Calculated properties

crystal  space group  case  functional  remark  result  measured
tetragonal Pd3Co2Fe5  P4/mmm  -  MACE-MPA-0 (machine-learned potential)  -  Voigt–Reuss–Hill shear modulus 62.58 GPa; Hill Young's modulus EH 166.4 GPa; second-order elastic constant C11 245.7 GPa; second-order elastic constant C12 80.59 GPa; second-order elastic constant C13 153.8 GPa; second-order elastic constant C33 206.1 GPa  -
BiSb3Te6  -  free-standing 2D crystal  HSE06@PBE  -  calculated band gap 1.1 eV  -
trigonal WTaVC3  P3m1  -  DFT (PBEsol)  -  density of states at the Fermi level 0.474 states/eV per atom  -
orthorhombic NiTiGe  Pnma  -  DFT (PBE)  -  cell length a 6.250 Å; b-axis lattice constant 3.751 Å; lattice constant c 7.158 Å  a = 6.244, b = 3.747, c = 7.147 Å (powder, experimental cell quoted from ICSD 53862, on the paper's own axes)
WMoSe4  -  sheet, +2% biaxial strain in its plane  DFT (PBE)  -  average nearest-neighbor distance 2.556 Å; thickness excluding van der Waals radii 3.303 Å; distance from selenium to the closest atom in its first coordination shell 2.553 Å; longest center-to-vertex distance in the Se coordination polyhedron 2.563 Å  -
trigonal Nb2TaP3  P-3m1  -  DFT (PBEsol)  -  mass density 8.049 g/cc; average nearest-neighbor distance 2.507 Å; cell length a 3.556 Å; lattice constant c 8.661 Å; P-site bond length averaged over the 6 nearest neighbours 2.510 Å  -
1T-HfSe2  -  -  optB88-vdW  -  lowest zone-centre optic mode frequency (negative when imaginary) 90.66 1/cm  -
monoclinic NbSc2SbO8  Cm  -  r2SCAN meta-GGA  -  cell volume per atom 14 Å^3/atom  -
trigonal Sn5Si  P-3m1  -  r2SCAN meta-GGA  -  bulk modulus 48 GPa  -
ScGa2AlO6  R3  -1.5% biaxial strain in the (0001) plane  DFT (PBE)  -  cell length a 4.996 Å; lattice constant c 13.87 Å; mass density 5.109 g/cc; average nearest-neighbor distance 1.924 Å; distance from gallium to the closest atom in its first coordination shell 1.943 Å; longest center-to-vertex distance in the Ga coordination polyhedron 2.134 Å  -
rhombohedral Ga2O3  R-3  -1.2% uniaxial strain along [0001]  SevenNet-0 (machine-learned potential)  -  cell volume per atom 10 Å^3/atom  unstrained Ga2O3 (C2/m): volume 10.44 Å³/atom (273 K, diffraction)
Hf2ZrTi2S10  -  sheet, -1% uniaxial strain in its plane, at right angles to a shortest lattice vector  DFT (PBEsol)  -  in-plane strain perpendicular to the loading direction 0.199 %  -
InSe  -  free-standing 2D crystal, -0.75% biaxial strain in its plane  DFT (PBEsol)  -  average nearest-neighbor distance 2.634 Å; thickness excluding van der Waals radii 5.378 Å; distance from indium to the closest atom in its first coordination shell 2.634 Å; longest center-to-vertex distance in the In coordination polyhedron 2.775 Å  -
orthorhombic YLaTe6  Amm2  +1% biaxial strain in the (001) plane  DFT (PBEsol)  doubtful  density of states N(E) averaged over approximately EF ± 0.2 eV 0.281 states/eV per atom  -
PtSn2VS8  -  free-standing 2D crystal, +0.8% biaxial strain in its plane  HSE06 hybrid DFT  -  net spin moment 0.1 μB/atom  -
scheelite-type ReAgO4  -  +2.4% biaxial strain in the (100) plane  HSE06@PBE  -  calculated smallest valence-to-conduction band gap at the same k-point 3.994 eV  -
D023 ZrAl3  I4/mmm  at 8 GPa  r2SCAN meta-GGA  -  density of states N(E) averaged over approximately EF ± 0.2 eV 0.242 states/eV per atom; temperature of fusion (T_fus) 2272 K  ZrAl3 (D0_23, I4/mmm) at ambient pressure: melting point 1577 °C (congruent)
rhombohedral ordered CoSi0.25Ge0.75  R3  +2% biaxial strain in the (0001) plane  DFT (PBE)  -  strain energy 9.585 meV/atom; mean in-plane stress σ∥ (positive = tensile) 6.023 GPa  -
hexagonal SnAuLa  P63mc  -  DFT (PBEsol)  -  cell volume per atom 25 Å^3/atom  -
orthorhombic NiPtSi2  Pmn21  +1.6% biaxial strain in the (100) plane, other dimensions held  r2SCAN meta-GGA  -  density of states N(E) averaged over approximately EF ± 0.2 eV 0.294 states/eV per atom  -
trigonal Al3PAs2  P3m1  -0.5% biaxial strain in the (0001) plane  DFT (PBEsol)  -  static relative permittivity 11  -
PdAuSn8  C222  -  TPSS  -  calculated band gap 0.0 eV  -
LaPO4  I41/amd  -  PBE0+D3(BJ)-ATM  -  calculated band gap 8.0 eV  LaPO4 (P21/c): band gap 8.7 eV
trigonal AlCuAg  P3m1  at 9 GPa  PET-OMat-S (machine-learned potential)  -  lowest zone-centre optic mode frequency (negative when imaginary) 77.62 1/cm  -
monoclinic In2Ni3Sb2  C2/m  -  WC  -  calculated band gap 0.0 eV  -
GaAlO3  R32  -  MACE-MPA-0 (machine-learned potential)  -  cell volume per atom 9 Å^3/atom  -
monoclinic NbSe2Br2  C2/m  +2.4% biaxial strain in the (001) plane  DFT (PBE)  -  calculated smallest valence-to-conduction band gap at the same k-point 0.718 eV  -
monoclinic AlInCu2O4  C2/m  -  HSE06 hybrid DFT  -  calculated smallest valence-to-conduction band gap at the same k-point 2.643 eV  -
L12 Rh3Nb  -  -  DFT (PBE)  -  calculated band gap 0.0 eV  -
monoclinic ordered In0.75Ga0.25N  Pm  -  SevenNet-0 (machine-learned potential)  -  E_rel (reference: Cm ordering, 42% unlike pairs) -5.692 meV/atom  -
monoclinic HfO2  P21/c  -  DFT (PBEsol)  -  cell length a 5.096 Å; b-axis lattice constant 5.177 Å; lattice constant c 5.271 Å; mass density 10.20 g/cc; average nearest-neighbor distance 2.071 Å; ∠(a, c) of the conventional cell 99.62 degrees  a = 5.117, b = 5.175, c = 5.291 Å (on the paper's own axes), density 10.108 g/cm³ (monoclinic, baddeleyite type, 298 K, X-ray density)
tetragonal NiCuO2  P4/mmm  -  DFT (PBEsol)  doubtful  calculated band gap 0.0 eV  NiCuO2 (phase not stated): band gap 2.4 eV (sol-gel film on p-Si)